DFT results

Ba2PtH4 (barium platinum hydride) (Pnma) by r2SCAN+rVV10 => bulk modulus 41 GPa
SrRuO3 (strontium ruthenium oxide) (Cmcm) by DFT (r2SCAN) => volume 12.2 Å³/atom [experiment: SrRuO3 (Pnma): volume = 12.08 Å³/atom (diffraction)]
Mg10ZnO10(OH)F (R3m) by r2SCAN+rVV10 => magnetic moment 0.00 μB/atom
BeWN2 (beryllium tungsten nitride) (P63mc) by r2SCAN+rVV10 => density 10.38 g/cm³, energy above competing phases -101 meV/atom, cohesive energy 6.43 eV/atom